{"formula": "CsNaOsO4", "sg": "I-4", "xc": "HSE06", "lattice constant a [Å]": 6.440, "lattice constant c [Å]": 8.115, "density [g/cm³]": 4.047, "mean distance to the nearest neighbour [Å]": 2.065, "shortest distance from O to its first shell of neighbours [Å]": 1.779, "longest distance from O to its first shell of neighbours [Å]": 1.779}
{"formula": "CH4N2Se", "sg": "P-421m", "case": "+2% biaxial strain in the (001) plane", "xc": "HSE06+D3", "lattice constant a [Å]": 6.369, "lattice constant c [Å]": 5.715, "density [g/cm³]": 1.763, "mean distance to the nearest neighbour [Å]": 1.159, "shortest distance from Se to its first shell of neighbours [Å]": 1.861, "longest distance from Se to its first shell of neighbours [Å]": 1.861}
{"formula": "orthorhombic TiVGe₂", "sg": "Pmm2, orthorhombic", "case": "+1.5% biaxial strain parallel to (100)", "xc": "r2SCAN", "lattice constant a [Å]": 2.873, "lattice constant b [Å]": 4.163, "lattice constant c [Å]": 5.118, "density [g/cm³]": 6.620, "mean distance to the nearest neighbour [Å]": 2.666, "shortest distance from V to its first shell of neighbours [Å]": 2.655}
{"formula": "Fe2Pt5Zn", "sg": "I4/mmm", "case": "spins ferromagnetic", "xc": "r2SCAN", "lattice constant a [Å]": 3.896, "lattice constant c [Å]": 15.16, "density [g/cm³]": 16.64, "mean distance to the nearest neighbour [Å]": 2.660}
{"formula": "tetragonal Ba₅Bi₂OTe", "sg": "P4/mmm, tetragonal", "xc": "HSE06", "lattice constant a [Å]": 5.238, "lattice constant c [Å]": 12.89, "density [g/cm³]": 5.861, "mean distance to the nearest neighbour [Å]": 3.170}
{"formula": "monoclinic HfNiSi₃", "sg": "P2/m, monoclinic", "xc": "r2SCAN", "lattice constant a [Å]": 3.876, "lattice constant b [Å]": 3.767, "lattice constant c [Å]": 10.25, "density [g/cm³]": 7.266, "mean distance to the nearest neighbour [Å]": 2.314, "β of the conventional cell [°]": 100.9}
{"formula": "tetragonal Fe₆SnSi", "sg": "P4/mmm, tetragonal", "case": "without spin polarization", "xc": "PBEsol", "lattice constant a [Å]": 3.645, "density [g/cm³]": 8.922, "mean distance to the nearest neighbour [Å]": 2.428}
{"formula": "MgSc2Zr", "sg": "P4/mmm", "xc": "r2SCAN", "lattice constant a [Å]": 3.289, "lattice constant c [Å]": 8.802, "density [g/cm³]": 3.583, "mean distance to the nearest neighbour [Å]": 3.192}
{"formula": "CaMg5As4", "sg": "P-3m1", "xc": "HSE06", "lattice constant a [Å]": 4.304, "lattice constant c [Å]": 13.83, "density [g/cm³]": 3.453, "mean distance to the nearest neighbour [Å]": 2.696, "shortest distance from Ca to its first shell of neighbours [Å]": 3.068, "longest distance from Ca to its first shell of neighbours [Å]": 3.068}
{"formula": "K2TlBr3", "sg": "Immm", "xc": "PBEsol", "lattice constant a [Å]": 4.636, "lattice constant b [Å]": 6.546, "lattice constant c [Å]": 13.94, "density [g/cm³]": 4.102, "mean distance to the nearest neighbour [Å]": 3.272}
{"formula": "Ce2AsCl2I", "sg": "P4mm", "case": "+3% uniaxial strain along [001]", "xc": "PBEsol", "lattice constant a [Å]": 4.310, "lattice constant c [Å]": 8.129, "density [g/cm³]": 6.081, "mean distance to the nearest neighbour [Å]": 3.002, "shortest distance from Cl to its first shell of neighbours [Å]": 2.906, "longest distance from Cl to its first shell of neighbours [Å]": 3.048}
{"formula": "tetragonal Cs₄SnPb₃Br₁₂", "sg": "I4/m, tetragonal", "xc": "HSE06", "lattice constant a [Å]": 11.67, "lattice constant c [Å]": 12.01, "density [g/cm³]": 4.529, "mean distance to the nearest neighbour [Å]": 3.134}
{"formula": "cubic double perovskite strontium aluminum niobate", "xc": "HSE06", "lattice constant a [Å]": 5.496, "lattice constant c [Å]": 7.773, "density [g/cm³]": 5.532, "mean distance to the nearest neighbour [Å]": 2.087, "experiment": "a = 7.779 Å (295 K, X-ray powder diffraction)"}
{"formula": "rhombohedral Rh₂RuAl₄", "sg": "R3m, rhombohedral", "case": "+2% biaxial strain parallel to (0001)", "xc": "r2SCAN", "lattice constant a [Å]": 2.873, "lattice constant c [Å]": 43.62, "density [g/cm³]": 6.627, "mean distance to the nearest neighbour [Å]": 2.547, "shortest distance from Al to its first shell of neighbours [Å]": 2.539, "longest distance from Al to its first shell of neighbours [Å]": 2.875}
{"formula": "trigonal MnCo₃Al₂", "sg": "P3̄m1, trigonal", "case": "uniaxial strain ∥ [0001]: -1.5%", "xc": "PBEsol", "lattice constant a [Å]": 3.993, "lattice constant c [Å]": 9.624, "density [g/cm³]": 7.142, "mean distance to the nearest neighbour [Å]": 2.396, "shortest distance from Co to its first shell of neighbours [Å]": 2.382, "longest distance from Co to its first shell of neighbours [Å]": 2.447}
{"formula": "trigonal H₈TiN₂F₆", "sg": "P3̄m1, trigonal", "case": "1 GPa", "xc": "HSE06+D3", "lattice constant a [Å]": 5.866, "lattice constant c [Å]": 4.628, "density [g/cm³]": 2.384, "mean distance to the nearest neighbour [Å]": 1.369, "shortest distance from F to its first shell of neighbours [Å]": 1.868, "change in volume [%]": -2.748, "experiment": "H8TiN2F6 (P-3m1) at ambient pressure: a = 5.92, c = 4.702 Å (diffraction)"}
{"formula": "tetragonal Sr₄Hf₃O₁₀", "sg": "I4/mmm, tetragonal", "case": "-1% biaxial strain parallel to (110)", "xc": "r2SCAN", "lattice constant a [Å]": 4.094, "lattice constant c [Å]": 28.81, "density [g/cm³]": 7.197, "mean distance to the nearest neighbour [Å]": 2.181, "shortest distance from Hf to its first shell of neighbours [Å]": 2.039, "longest distance from Hf to its first shell of neighbours [Å]": 2.061}
{"formula": "rhombohedral Co₆Al", "sg": "R3̄, rhombohedral", "case": "6 GPa", "xc": "r2SCAN", "lattice constant a [Å]": 10.41, "lattice constant c [Å]": 2.451, "density [g/cm³]": 8.248, "mean distance to the nearest neighbour [Å]": 2.398, "shortest distance from Co to its first shell of neighbours [Å]": 2.391, "longest distance from Co to its first shell of neighbours [Å]": 2.860}
{"formula": "triclinic Pt₇Ni₄", "sg": "P1̄, triclinic", "case": "+2% biaxial strain parallel to (010)", "xc": "PBEsol", "lattice constant a [Å]": 4.694, "lattice constant b [Å]": 4.584, "lattice constant c [Å]": 7.211, "density [g/cm³]": 17.50, "mean distance to the nearest neighbour [Å]": 2.644, "shortest distance from Pt to its first shell of neighbours [Å]": 2.630}
{"formula": "Sn5C4O", "sg": "Immm", "case": "+1.5% biaxial strain in the (001) plane", "xc": "r2SCAN", "lattice constant a [Å]": 3.473, "lattice constant b [Å]": 4.777, "lattice constant c [Å]": 17.08, "density [g/cm³]": 7.706, "mean distance to the nearest neighbour [Å]": 2.360, "shortest distance from C to its first shell of neighbours [Å]": 2.339}
{"formula": "triclinic Hg₃STe₂", "sg": "P1, triclinic", "xc": "PBEsol", "lattice constant a [Å]": 4.475, "lattice constant b [Å]": 7.581, "lattice constant c [Å]": 10.74, "density [g/cm³]": 8.806, "mean distance to the nearest neighbour [Å]": 2.573}
{"formula": "triclinic C₆H₆AlIO₂", "sg": "P1̄, triclinic", "case": "0.5 GPa", "xc": "HSE06+D3", "lattice constant a [Å]": 5.220, "lattice constant b [Å]": 7.652, "lattice constant c [Å]": 9.946, "density [g/cm³]": 2.303, "mean distance to the nearest neighbour [Å]": 1.200, "shortest distance from Al to its first shell of neighbours [Å]": 1.705}
{"formula": "monoclinic Ag₃Rh₃Ir₆Al₄", "sg": "Cm, monoclinic", "case": "6 GPa", "xc": "r2SCAN", "lattice constant a [Å]": 10.69, "lattice constant b [Å]": 7.946, "lattice constant c [Å]": 7.173, "density [g/cm³]": 13.87, "mean distance to the nearest neighbour [Å]": 2.549, "shortest distance from Al to its first shell of neighbours [Å]": 2.472}
{"formula": "orthorhombic Ti₄PtNiAl₆", "sg": "Imm2, orthorhombic", "case": "+0.5% biaxial strain parallel to (001)", "xc": "r2SCAN", "lattice constant a [Å]": 3.906, "lattice constant b [Å]": 3.926, "lattice constant c [Å]": 23.69, "density [g/cm³]": 5.551, "mean distance to the nearest neighbour [Å]": 2.720, "shortest distance from Ti to its first shell of neighbours [Å]": 2.689}